Calculated properties

Compound  Space group  System  lab value  Method  Remark  Maximum zone-center phonon frequency (no LO-TO splitting) [cm^-1]
HfZrMo₂Si₂  Pmc2₁  -  -  PET-OMat-S (machine-learned potential)  without LO-TO splitting  392
AgBS₂  I-42d  -  -  PBE  without LO-TO splitting  625
aluminum thiophosphate  I222  under biaxial strain of +1.6% in the (001) plane  -  r2SCAN+D3(BJ)  without LO-TO splitting  584
wurtzite zinc oxide  P6₃mc  -  highest zone-centre phonon 552 cm⁻¹ (the silent B1 mode, at 10 K, by inelastic neutron scattering, on a single crystal)  MACE-MPA-0+D3(BJ) (machine-learned potential)  without LO-TO splitting  521
niobium diselenide  -  two-dimensional (2D) nanosheet, +1.5% in-plane uniaxial strain perpendicular to the shortest lattice vector, other dimensions fixed  -  PBE  without LO-TO splitting  280
SnSi₇C₈  R3m  -  -  PBEsol  without LO-TO splitting  942
wurtzite CdS  P63mc  -1.6% biaxial strain in the (0001) plane  CdS (F-43m): highest zone-centre phonon 246 cm⁻¹ (film, 4.1 nm, 100 K, in situ resonant Raman)  PBE  without LO-TO splitting  288
Ga₄P₃Sb  R3m  fixed In₄P₃Sb cell  -  GFN1-xTB (tight binding)  without LO-TO splitting  257
HgZn₂SeTe₂  P3m1  under biaxial strain of -1.2% in the (0001) plane  -  PET-OMat-S (machine-learned potential)  without LO-TO splitting  202
titanium dioxide  I4₁/amd  fixed HfO₂ cell  unstrained TiO2 (rutile, P42/mnm): highest zone-centre phonon 826 cm⁻¹ (B2g, highest Raman-active mode)  MACE-MPA-0+D3(BJ) (machine-learned potential)  without LO-TO splitting  458
ZrWO₅  Pm  -  -  PET-OMat-S (machine-learned potential)  without LO-TO splitting  848
Li₃LaBi₂  P-3m1  under biaxial strain of +2% in the (0001) plane  -  PBE+D3(BJ)  without LO-TO splitting  374
CoRu₂Ni  P-6m2  -  -  PET-OMat-S (machine-learned potential)  without LO-TO splitting  273
CdZnTe2  P-4m2  +2.4% biaxial strain in the (110) plane, other dimensions held  -  bond-order (force field)  without LO-TO splitting  223
InBi  P63mc  -  -  PBE  without LO-TO splitting  138
CdI2-type magnesium bromide  -  under biaxial strain of -1% in the (0001) plane  -  PBE+D3(BJ)  without LO-TO splitting  311